Calculated properties

Sc<sub>2</sub>Mg<sub>2</sub>Ru (space group I4/mmm) by r²SCAN -> calculated bandgap energy 0.00 eV
rock-salt lead telluride by HSE -> calculated bandgap energy 1.20 eV [experiment: band gap = 0.3 eV (298 K)]
CuVO<sub>3</sub> (space group C2/c) by HSE -> calculated bandgap energy 1.51 eV
Li2CaGeO4 (space group I-42m), start: HSE06 by GW (G0W0 from HSE06) -> calculated bandgap energy 7.68 eV
Na<sub>2</sub>GeSe<sub>3</sub> (space group P2<sub>1</sub>/c) by HSE -> calculated bandgap energy 2.65 eV [experiment: band gap = 2.6 eV (absorption edge in optical transmission)]
Ga24Al7BN32 (space group P1) by r2SCANh -> calculated bandgap energy 3.70 eV
pyrochlore Lu2V2O7 (space group Fd-3m) by HSE -> calculated bandgap energy 2.06 eV
Na<sub>4</sub>MgF<sub>6</sub> (space group R-3c) by HSE -> calculated bandgap energy 8.50 eV
cadmium pertechnetate (space group P-3m1) by G0W0 with spin-orbit coupling -> calculated bandgap energy 6.05 eV
Gd2SCl4 (space group C2/c) by HSE -> calculated bandgap energy 4.67 eV
Ir32PdIn15B32 (space group C2/m) by r²SCAN -> calculated bandgap energy 0.00 eV
HfTeSe<sub>4</sub> (space group P2/m) by HSE06+D3 -> calculated bandgap energy 1.04 eV